According to LAK, hexagonal Ti3Mo3Ge2Si (#189) has an average volume per atom of 15.9 Å^3/atom. At the DFT-LDA level, orthorhombic TlInZnSiTe4 (#23) (+1% uniaxial strain along [100]) shows an average volume per atom of 27.4 Å^3/atom. According to r2SCAN+rVV10, GeZr2S3Se3 (P3m1) (-0.75% biaxial strain in the (10-10) plane) has an average volume per atom of 22.9 Å^3/atom. According to SevenNet-0 (machine-learned potential), trigonal LiRuF6 (#149) has an average volume per atom of 13.0 Å^3/atom. At the GFN1-xTB (tight binding) level, tetragonal ordered Sn0.125Si0.875 (#115) shows an average volume per atom of 23.0 Å^3/atom. At the PET-MAD-S 1.6 (machine-learned potential) level, cubic CdO (#216) shows an average volume per atom of 16.2 Å^3/atom. In experiments on CdO (Fm-3m), the volume is 12.94 Å³/atom (diffraction). At the DFT (PBEsol) level, Au3PSSe3 (Cm) shows an average volume per atom of 22.6 Å^3/atom. At the DFT (PBEsol) level, monoclinic ordered Sc0.25Ga0.25Al0.5N (#8) shows an average volume per atom of 11.6 Å^3/atom. At the DFT (r2SCAN) level, orthorhombic K2Li2TiTe4 (#21) shows an average volume per atom of 33.4 Å^3/atom. According to optPBE-vdW, trigonal SrLaAg2Pb2 (#164) has an average volume per atom of 29.2 Å^3/atom. At the DFT (r2SCAN) level, rhombohedral PbSnO3 (#148) shows an average volume per atom of 17.4 Å^3/atom. In experiments on PbSnO3 (Fd-3m), the volume is 15.39 Å³/atom (diffraction). According to PET-MAD-S 1.6 (machine-learned potential), rhombohedral Ba3Mg3SbAs2H3 (#146) has an average volume per atom of 23.7 Å^3/atom. At the DFT (PBEsol) level, BaHfV2O8 (P-3m1) shows an average volume per atom of 16.3 Å^3/atom. According to r2SCAN+rVV10, tetragonal ScNbSn (#129) has an average volume per atom of 21.4 Å^3/atom. At the DFT (PBEsol) level, Ru5RhAl6 (P4/mmm) shows an average volume per atom of 13.2 Å^3/atom. At the DFT (r2SCAN) level, orthorhombic Zr2V2CN3 (#65) shows an average volume per atom of 10.8 Å^3/atom. At the DFT (r2SCAN) level, hexagonal CaCu2Ga3 (#191) shows an average volume per atom of 16.5 Å^3/atom. At the DFT (r2SCAN) level, Mo2IrRh (P4/mmm) shows an average volume per atom of 14.6 Å^3/atom. According to HISS, tetragonal ordered FrNaTe0.75Se0.25 (#107) (+1% uniaxial strain along [110]) has an average volume per atom of 40.1 Å^3/atom. At the r2SCAN+SOC level, NbMoIr2Al4 (P-4m2) shows an average volume per atom of 15.1 Å^3/atom. According to hybrid DFT (HSE06), tetragonal Cu8Al (#139) has an average volume per atom of 12.2 Å^3/atom. At the hybrid DFT (HSE06) level, monoclinic RbTlCuAuI4 (#5) (-0.5% uniaxial strain along [100]) shows an average volume per atom of 42.6 Å^3/atom. According to DFT (r2SCAN), rhombohedral ordered In0.75Al0.25P (#160) has an average volume per atom of 24.4 Å^3/atom. According to N12, hexagonal ordered Zr3Ga0.5Al0.5 (#187) has an average volume per atom of 20.4 Å^3/atom.